Computed values

r²SCAN gives dilute-limit Co incorporation in W15CoRu48 (space group Fmm2) (remark: with the Co on Ru) a dissolution energy of the dopant of 0.30 eV, a dopant ΔH_sol at saturation of 0.30 eV, a solute misfit volume ΔV of -2.8 Å3 and a binding energy of the impurity-vacancy pair of 0.04 eV.
r²SCAN gives arsenic monoselenide (space group P2_1/c) a net magnetic moment μ of 0.0 μ_B/atom.
r²SCAN predicts that Ba3V4O13 (space group C2/c) has an atomic volume of 17 Å3/atom. In the lab, it shows a volume of 16.68 Å³/atom (diffraction).
r2SCANh predicts that Sn7SiO16 (space group R-3) has an enthalpy of formation of -1.8 eV atom⁻¹.
r²SCAN predicts that FeCo4Ga5(110) surface (space group P4/mmm) has an E_surf of 1.6 J m-2.
r²SCAN gives Pd48CuP15 (space group Cm) (non-spin-polarized) an enthalpy of formation of -0.5 eV atom⁻¹.
r²SCAN predicts that SrBi2Te4 (space group R-3m) (remark: with spin-orbit coupling) has an energy above the convex hull of competing phases of 42 meV atom⁻¹.
the study of a defect (r2SCAN, against HSE06's band edges) gives interstitial Be in CuInSnSe4 (space group I-4) a defect formation energy (DFE) with EF at the center of the band gap, under defect-favoring growth conditions of 0.97 eV and a ΔEf of the interstitial (EF at mid-gap, μ of the pure element) of -0.53 eV.
r²SCAN predicts that Mn2Co3Ga (space group Cmmm) has an atomic volume of 12 Å3/atom.
r2SCAN+rVV10 gives KBiP2S6 (space group P2_1) a net magnetic moment μ of 0.0 μ_B/atom.
r²SCAN gives NiGaO3 (space group P-1) a shear modulus of elasticity of 97 GPa and an E of 254 GPa.
r²SCAN gives SrBe3O4 (space group P-62c) a shear modulus of elasticity of 85 GPa and an E of 214 GPa.
r²SCAN gives Y8TiSi7O28 (space group P1) (no spin) an enthalpy of formation of -3.5 eV atom⁻¹.
HSE06 gives Ba3GaN3 (space group P6_3/m) a theoretical band-gap energy of 1.2 eV.
r²SCAN predicts that ZrTiAl(21-30) surface (space group P6_3/mmc) has a work function Φ of 4.0 eV.
r²SCAN predicts that TiMo2B2 (space group P4/mbm) has a net magnetic moment μ of 0.0 μ_B/atom.
r²SCAN gives ScNi3Pt4 (space group I4/mmm) a ρ of 14.85 g/cm^3, an energy above the convex hull of competing phases of 99 meV atom⁻¹, an E_coh per atom of 5.59 eV atom⁻¹ and a D(EF) of 0.81 per eV per atom.
r2SCAN+rVV10 gives NiV2S4 (space group P-3m1) an energy of exfoliation of 27.1 meV Å⁻² and an exfoliation energy E_exf (dispersion term omitted) of 5.4 meV Å⁻².
the study of doping limits (r2SCAN, against HSE06's band edges) predicts that Zn3Al2Te6 (space group R3) has an n-type doping limit (E_CBM − EF) of 1.051 eV and a p-type Fermi-level pinning energy above the valence-band maximum of 0.42 eV.
r2SCAN+rVV10 gives Mg2ZnSe2S (space group Cmc2_1) a donor level depth EC − ED (hydrogenic model) of 59.2 meV, an aB* of a hydrogen-like donor of 16.6 Å and an effective static dielectric constant seen by a point charge of 7.3.
r²SCAN gives uranium tetraaluminide(011) surface (space group Imma) an E_surf of 1.4 J m-2.
r²SCAN gives NpAl3 (space group Pm-3m) a vF (rms) of 4.49 10⁵ m/s, a plasma energy along the a direction of 3.63 eV, an intraband plasma frequency for b-axis polarisation of 3.63 eV and a plasma frequency ωp along c of 3.63 eV.
a calculation of effective masses (r2SCAN on HSE06+D3's structure, without spin-orbit coupling) gives lithium tetrathioantimonate (space group Pmn2_1) a magnitude of the exchange splitting of the conduction band edge of 0.00 eV, an energy separation to the next conduction band at the CBM of 0.36 eV, a minimum VB1–VB2 splitting over states near the VBM of 0.00 eV, a smallest principal effective mass of holes of 1.75 m₀, a largest principal effective mass of holes of 3.58 m₀ and a magnitude of the exchange splitting of the valence band edge of 0.00 eV.
r2SCAN+rVV10 gives VCr2C2(130) surface (space group Cmcm) an E_surf of 2.4 J m-2.
the study of a defect (r2SCAN, against HSE06's band edges, with one trapped carrier's self-interaction removed) predicts that a Cu interstitial defect in zirconium titanate (space group P2_12_12) has a defect formation energy (DFE) with EF at the center of the band gap, under defect-favoring growth conditions of 0.41 eV and a ΔEf of the interstitial (EF at mid-gap, μ of the pure element) of 0.41 eV.
a fit to the RPA's screening (on r2SCAN's bands) predicts that gamma-Ca2SiO4 (space group Pnma) has a screening parameter μ of 1.41 Å⁻¹.
r²SCAN predicts that orthorhombic BiSbSe3 (space group Pnma) (temperature: 300, carriers: electrons, doping: 19) has an AMSET peak σS² along the most favourable axis divided by σS² along the least favourable axis at equal n-type doping and 300 K of 1.1, a peak n-type ZT at 300 K with an assumed lattice thermal conductivity of 0.33, a CBM deformation potential E_def of 2.0 eV and an ε_inf specified in the AMSET settings of 15.1.
r²SCAN predicts that AgInAl4Se8(11-1) surface (space group C2) has an E_surf of 0.5 J m-2.
r2SCAN+rVV10 predicts that La2SnSe5(201) surface (space group Pbam) has an E_surf of 0.6 J m-2.
r²SCAN predicts that Ti3GeN (space group Pm-3m) has an atomic volume of 14 Å3/atom.
r2SCANh gives MnSc7V8O32 (space group P1) (remark: the magnetic order is undecided) a maximum atomic magnetic moment μ_max of 3.36 μB and a saturation magnetic polarisation Js of 0.09 T.
r²SCAN predicts that Hf2NiAl3(02-21) surface (space group R-3m) (remark: on (02−21), C next to Al, Hf and Ni, O to Hf) has a r2SCAN activation energy for dissociation of adsorbed CO of 0.55 eV and a r²SCAN transition state energy for dissociative chemisorption of CO of -1.809 eV.